DFT (r2SCAN) run on Tl3PbAl7S13 in R3c finished: mean atomic volume = 27.2 Å³ per atom
DFT (r2SCAN) run on orthorhombic Os2B3 in Imm2 finished: ρ_calc = 14.57 g/cm³, energy above the convex hull of competing phases = 529 meV atom⁻¹, energy of cohesion = 6.71 eV/atom, DOS(EF) = 0.39 per eV per atom [experimental value: Os2B3 (hexagonal, P63/mmc): density 14.48 g/cm³ (theoretical density)]
r2SCAN+U, scaled to measurement run on trigonal SrCa2F6 in P-3m1 finished: Eem(Mn²⁺) from r²SCAN+U = 2.38 eV
r2SCAN+rVV10 run on rhombohedral RbScTeS in R-3m, elements: metals finished: lowest antisite pair formation energy = 2.64 eV
DFT (r2SCAN) run on PrSc7Hf8N16 in C2/m (remark: 4f moments left out) finished: magnetic moment per atom = 0.00 Bohr magnetons per atom
DFT (r2SCAN) run on ZrSn3O8 in P2/m, (100) surface finished: surface energy = 1.36 J/m²
r2SCAN+rVV10 run on orthorhombic AcPS in Pnma finished: enthalpy of formation = -1.91 eV/atom
DFT (r2SCAN) run on orthorhombic Mn7Ni2Al7 in Pmm2 finished: enthalpy of formation = -0.31 eV/atom
DFT (r2SCAN) run on hexagonal MnRhP in P-62m finished: largest site-resolved magnetic moment = 3.66 Bohr magnetons, magnetisation μ0M = 0.00 T, magnitude of the spin polarization at the Fermi level = 0.00 %, energy of the lowest non-ferromagnetic order relative to the ferromagnetic state = -8 meV per magnetic atom [experimental value: saturation moment per atom 1.067 μB (single crystal, 2 K, SQUID magnetometry)]
DFT (r2SCAN) run on Tl3Y3WO12 in R3 finished: ρ_calc = 7.99 g/cm³, energy above the convex hull of competing phases = 18 meV atom⁻¹, energy of cohesion = 5.55 eV/atom
r2SCAN+rVV10 run on trigonal BaMg3CrO4(PO4)2 in P-3, (0001)-oriented surface finished: semilocal ionization energy = 9.26 eV, EA (semi-local DFT) = 6.34 eV
the study of a defect (r2SCAN+rVV10, against HSE06's band edges) run on cubic Au3NbTe4 in P-43m, point defect H_{i} finished: mid-gap defect formation energy in the most favourable chemical-potential limit = 1.39 eV
r2SCAN+rVV10 run on tetragonal LiAsN2 in I-42d finished: ρ_calc = 4.24 g/cm³, energy above the convex hull of competing phases = 13 meV atom⁻¹, energy of cohesion = 3.86 eV/atom
DFT (r2SCAN) run on tetragonal Ag3Ge5As4P2 in I-42m, (100)-oriented surface finished: surface energy = 0.93 J/m²
DFT (r2SCAN) run on tetragonal Ti4W5Re3Au3 in I4mm finished: rigidity modulus = 100 GPa, elastic modulus (E) = 262 GPa
G0W0 from r2SCAN (with r2SCAN's spin-orbit coupling added) run on cubic Sr4PdSe3 in Pm-3m finished: calculated spin-orbit-corrected G0W0 minimum direct gap = 3.13 eV, calculated offset of the smallest direct gap above the band gap in G0W0 with SOC = 0.03 eV